Calculated properties

ZnSe, biaxial ε∥ = -1%, (111) plane / PBE (remark: without LO-TO splitting) / maximum zone-center phonon frequency (no LO-TO splitting) 200 cm^-1; vs measured: unstrained ZnSe (zinc blende, F-43m): highest zone-centre phonon 205 cm⁻¹ (powder, 300 K, Raman scattering)